Calculated properties

Q: What does DFT-PBEsol give for L12-ordered Fe3Pt?
A: The N(E) within ~0.4 eV of E_F is 1.250 states/eV per atom, the spin polarisation of the electronic states near the Fermi level is -26.87 %, the maximum site-projected spin moment is 2.573 μ_B, the MAE (positive for easy axis) is 0.000 meV/atom, the volumetric magnetocrystalline anisotropy K_mc (positive for easy axis, negative for easy plane) is 0.000 MJ/m³ and the M_orb for the most magnetic atomic species is 0.082 μ_B.
As measured, it has an ordered moment of 2.7 μB (for Fe).

Q: What does r2SCAN+D3(BJ)-ATM give for rock-salt TiC (space group Fm-3m)?
A: The N(E) within ~0.4 eV of E_F is 0.125 states/eV per atom.